* RbBa2Nb3O10 (Cmcm, orthorhombic): r2SCAN meta-GGA average volume per atom 15.5 Å³/atom
* SOF2 (thionyl fluoride) (P212121, orthorhombic): r²SCAN+D4 average volume per atom 15.4 Å³/atom
* CsLiWBr6 (Pmmm, orthorhombic): r²SCAN+rVV10 average volume per atom 33.3 Å³/atom
* Hf5WOs4 (P4/mmm): DFT (PBE) average volume per atom 17.6 Å³/atom
* Ta3FeC3 (P4/nmm, tetragonal): r2SCAN meta-GGA average volume per atom 11.3 Å³/atom
* FeSi-type OsSi (P213): r2SCAN meta-GGA average volume per atom 13.5 Å³/atom; vs measured: volume = 13.22 Å³/atom (diffraction)
* NaHgBi (P63/mmc): r2SCAN meta-GGA average volume per atom 31.7 Å³/atom
* RbInTe2 (C2/c, monoclinic): DFT (PBE) average volume per atom 44.0 Å³/atom
* rock-salt RbF (Fm-3m): DFT (PBE) average volume per atom 23.7 Å³/atom; vs measured: volume = 22.43 Å³/atom (diffraction)
* K2LiAs3Te3O18 (P321): r²SCAN+rVV10 average volume per atom 13.5 Å³/atom
* V5N2H4 (I4/mmm, tetragonal): DFT (PBE) average volume per atom 7.9 Å³/atom
* YTiS3 (Cmcm, orthorhombic): r2SCAN meta-GGA average volume per atom 19.4 Å³/atom
* SrHgPb (P3m1, trigonal): r2SCAN meta-GGA average volume per atom 31.4 Å³/atom
* Tl2TiGe3O9 (P63/m, hexagonal): r²SCANh average volume per atom 14.6 Å³/atom; vs measured: volume = 14.48 Å³/atom (diffraction)
* LaPd2Ga3 (P6/mmm, hexagonal): r2SCAN meta-GGA average volume per atom 18.3 Å³/atom; vs measured: volume = 18.29 Å³/atom (diffraction)
* TlCr4VS8 (C2/m): r2SCAN meta-GGA average volume per atom 18.6 Å³/atom
* CuFe2S3Br (Cm, monoclinic): r2SCAN meta-GGA average volume per atom 21.1 Å³/atom
* Ca3Ag2Al7 (R-3m, rhombohedral): r2SCAN meta-GGA average volume per atom 20.2 Å³/atom; vs measured: volume = 20.31 Å³/atom (diffraction)
* V3BC (C2/m, monoclinic): r2SCAN meta-GGA average volume per atom 10.1 Å³/atom
* LiTi2O2 (R-3m): r2SCAN meta-GGA average volume per atom 10.8 Å³/atom
* Ti(TeO3)2 (P21, monoclinic): r2SCAN meta-GGA average volume per atom 14.6 Å³/atom
* Rb7Mn8F23 (Amm2, orthorhombic): r²SCAN+U average volume per atom 15.9 Å³/atom
* CdAl2Te4 (I-42m, tetragonal): HSEsol average volume per atom 31.5 Å³/atom
* LiHCO3 (Cc): HSE06 hybrid DFT average volume per atom 9.8 Å³/atom